We ran PBE on tetragonal CrAu₄ in I4/m (spins alternating (101) planes) and found that its near-Fermi-level density of states (DOS, window half-width ≈ 0.4 eV) is 0.503 states/eV per atom, its maximum local spin moment is 3.584 μB and its ΔE vs. ferromagnetic start is -11.40 meV per Cr atom. Experimentally, CrAu4 (Au4X structure, I4/m) has an ordered moment of 3.2 μB (for Cr, literature magnetic measurement). When trigonal InGa₃Al₂As₆ in P3m1 (-0.5% biaxial strain in the (11-20) plane) is calculated with PBEsol (remark: doubtful: the gap is so narrow that the bands may be inverted), the electron effective mass m* is 0.06 mₑ. We ran PET-OMAD-S+D3(BJ) (machine-learned potential) on rhombohedral AgAlSSe in R3m (-1.5% biaxial strain in the (0001) plane) and found that its E_strain is 2.218 meV per atom and its average in-plane stress (σ_xx + σ_yy)/2 (tensile > 0) is -1.082 GPa. We ran PET-OMAD-S+D3(BJ) (machine-learned potential) on monoclinic ZrPtS₄ in P2/m and found that its volume is 18.3 Å3/atom. When trigonal Ni₂In₃ in P-3m1 is calculated with revPBE, the volume is 18.8 Å3/atom. As measured, it has a volume of 17.65 Å³/atom (diffraction). We ran r2SCAN on SrAl2HfO6 in R32 (at 16 GPa) and found that its lattice parameter along the a axis is 5.145 Å, its unit-cell parameter c is 12.39 Å, its ρ_calc is 7.299 g/cm^3, its average nearest-neighbor distance is 1.912 Å, its distance from aluminum to the closest atom in its first coordination shell is 1.815 Å and its longest Al–X distance (X = first-shell neighbor) is 1.898 Å. When rhombohedral CdSnPSb in R3m is calculated with PET-OMAD-S (machine-learned potential), the frequency of the lowest Γ-point optical mode (negative values denote imaginary frequencies) is 33.55 cm^-1. When orthorhombic Al₄P₃As in Amm2 is calculated with LDA, the direction-averaged hole mass m_h (harmonic mean) is 0.300 mₑ. When Pd2Ni2SiGe3 in Pm (-3% biaxial strain in the (001) plane) is calculated with SevenNet-0 (machine-learned potential), the E_strain is 9.781 meV per atom and the average in-plane stress (σ_xx + σ_yy)/2 (tensile > 0) is -3.515 GPa. We ran PBE on orthorhombic HfZr₃O₈ in Pmmm and found that its calculated bandgap is 3.39 eV. When rhombohedral MgCdSn₂O₆ in R3 (+0.75% biaxial strain in the (11-20) plane) is calculated with PBE, the volume is 12.7 Å3/atom. When monoclinic LuGa₃O₆ in Cm is calculated with PBE+D3(BJ), the direction-averaged hole mass m_h (harmonic mean) is 0.972 mₑ.